{"compound": "MgCoZn₈O₁₀", "space_group": "No. 156", "method": "PBE+U", "mean atomic volume [Å3/atom]": 12.4}
{"compound": "WHfTe₄", "space_group": "No. 156", "method": "rev-vdW-DF2", "volumetric mass density [g/cm^3]": 8.754, "mean distance to the closest neighbouring atom [Å]": 2.811, "lattice parameter a [Å]": 3.734, "unit-cell edge length c [Å]": 13.71, "average distance from the Te site to its 3 nearest neighbors [Å]": 2.811}
{"compound": "CuSe", "space_group": "Cmcm", "method": "TPSS", "remark": "doubtful: it includes the strain energy of another functional's geometry", "ΔE relative to P63/mmc [meV/atom]": -13.89}
{"compound": "Co₁₀Pt₅Ni", "space_group": "No. 6", "method": "PET-OMat-S (machine-learned potential)", "remark": "without LO-TO splitting", "highest-frequency Γ mode without LO–TO splitting [cm⁻¹]": 255}
{"compound": "CoNiSi₄", "space_group": "No. 123", "system": "+0.75% uniaxial strain along [100]", "method": "DFT-PBE", "computed VBM–CBM gap [eV]": 0.00}
{"compound": "LuTaO₄", "space_group": "No. 7", "method": "DFT-r2SCAN", "min. NN distance for Ta [Å]": 1.898}
{"compound": "cassiterite (SnO₂)", "system": "+3.6% shear strain between [100] and [001]", "method": "AM05", "strain-induced change in total energy [meV/atom]": 3.929, "shearing stress (τ) [GPa]": 2.734}
{"compound": "InN", "space_group": "F-43m", "system": "-3% biaxial strain in the (001) plane", "method": "GFN1-xTB (tight binding)", "mean atomic volume [Å3/atom]": 16.9, "measured": "unstrained InN (P63mc): volume 15.39 Å³/atom (diffraction)"}
{"compound": "LiTiWO₅", "space_group": "No. 38", "system": "-0.75% uniaxial strain along [001]", "method": "DFT-PBEsol", "mean atomic volume [Å3/atom]": 11.6}
{"compound": "Ba₃HfTiO₇", "space_group": "No. 107", "method": "PBE0", "computed E_g^dir [eV]": 4.114}
{"compound": "In₄C₂Ge", "space_group": "No. 160", "method": "DFT (LDA)", "E_form [eV atom⁻¹]": 0.84}
{"compound": "HfNbTi₂O₈", "space_group": "No. 35", "system": "at 2.5 GPa", "method": "DFT-r2SCAN", "computed VBM–CBM gap [eV]": 0.00}
{"compound": "NaLaGe₂O₆", "space_group": "No. 121", "method": "DFT-r2SCAN", "effective mass of electrons [mₑ]": 0.32}
{"compound": "YSc2N3", "space_group": "Cmcm", "method": "DFT-PBE", "B_0 [GPa]": 148}
{"compound": "La2ZnZrO6", "space_group": "Fm-3m", "method": "MACE-MPA-0 (machine-learned potential)", "frequency of the lowest Γ-point optical mode (negative values denote imaginary frequencies) [cm⁻¹]": -274.4}
{"compound": "ordered In₀.₅Ga₀.₅Te", "space_group": "No. 187", "method": "PBE+D3(BJ)", "mean atomic volume [Å3/atom]": 32.6}
{"compound": "Ti₂CN", "space_group": "No. 59", "system": "-0.8% uniaxial strain along [100]", "method": "DFT-PBEsol", "density of states N(E) averaged over approximately E_F ± 0.2 eV [states/eV per atom]": 0.283, "strain-induced change in total energy [meV/atom]": 0.982, "σ_uniaxial (tensile > 0) [GPa]": -3.992}
{"compound": "Cd2SeTe", "space_group": "R3m", "method": "RPBE", "ΔE relative to P3m1 [meV/atom]": -1.88}
{"compound": "HfVSe2Te2", "system": "sheet, +1% uniaxial strain along a shortest lattice vector", "method": "DFT-PBEsol", "density of states N(E) averaged over approximately E_F ± 0.2 eV [states/eV per atom]": 0.561, "near-E_F spin polarization [%]": 73.00, "maximum local spin moment [μB]": 1.465}
{"compound": "NbTa₂MoS₈", "space_group": "No. 187", "method": "PET-OMat-S (machine-learned potential)", "remark": "doubtful: it includes the strain energy of another functional's geometry", "E_form [eV atom⁻¹]": -0.97}
{"compound": "WRuCuAl", "space_group": "No. 47", "system": "at 5 GPa", "method": "DFT-r2SCAN", "density of states N(E) averaged over approximately E_F ± 0.2 eV [states/eV per atom]": 0.406, "mean Fermi speed [10⁵ m/s]": 5.622}
{"compound": "Sc₃BSn", "space_group": "No. 221", "system": "-1% uniaxial strain along [111]", "method": "DFT-PBEsol", "mean atomic volume [Å3/atom]": 19.4, "measured": "unstrained Sc3BSn (Pm-3m): volume 19.10 Å³/atom (diffraction)"}
{"compound": "ordered Sn₀.₀₆₂₅Ge₀.₁₈₇₅Si₀.₇₅", "space_group": "No. 160", "method": "PET-MAD-S 1.6 (machine-learned potential)", "modulus of rigidity (Hill average) [GPa]": 48.59, "modulus of elasticity (Hill average) [GPa]": 121.1, "elastic stiffness c11 [GPa]": 150.1, "elastic stiffness c12 [GPa]": 47.83, "elastic stiffness c13 [GPa]": 38.84, "elastic stiffness c33 [GPa]": 165.4}
{"compound": "BiO₂", "space_group": "No. 225", "method": "DFT-r2SCAN", "density of states N(E) averaged over approximately E_F ± 0.4 eV [states/eV per atom]": 0.561}
{"compound": "TaVCSn", "space_group": "No. 25", "method": "DFT-PBE", "mean atomic volume [Å3/atom]": 17.5}
{"compound": "ordered In₀.₅Ga₀.₅S₀.₂₅Se₀.₇₅", "space_group": "No. 156", "method": "DFT (LDA)", "mean atomic volume [Å3/atom]": 24.9}
{"compound": "Si", "method": "GFN1-xTB (tight binding)", "remark": "without LO-TO splitting", "highest-frequency Γ mode without LO–TO splitting [cm⁻¹]": 440, "measured": "highest zone-centre phonon 520.2 cm⁻¹ (diamond, single crystal, 298 K, Raman scattering)"}
{"compound": "ordered AlP₀.₅As₀.₅", "space_group": "No. 156", "method": "HSE06@PBE", "computed VBM–CBM gap [eV]": 2.39}
{"compound": "MgTiO3", "space_group": "R-3", "system": "on the lattice of MnTiO3", "method": "PBEsol+U", "remark": "doubtful", "effective mass of electrons [mₑ]": 3.44}
{"compound": "NiAuSn8", "space_group": "C222", "method": "PET-OMat-S (machine-learned potential)", "mean atomic volume [Å3/atom]": 25.0}
{"compound": "Janus SnSSe", "space_group": "No. 156", "method": "rev-vdW-DF2", "mean atomic volume [Å3/atom]": 25.0}
{"compound": "Fe₂AuGa", "space_group": "No. 123", "system": "on the lattice of Re2AuGa", "method": "DFT-PBEsol", "density of states N(E) averaged over approximately E_F ± 0.2 eV [states/eV per atom]": 1.096, "mean Fermi speed [10⁵ m/s]": 2.550, "near-E_F spin polarization [%]": -65.75, "maximum local spin moment [μB]": 2.478}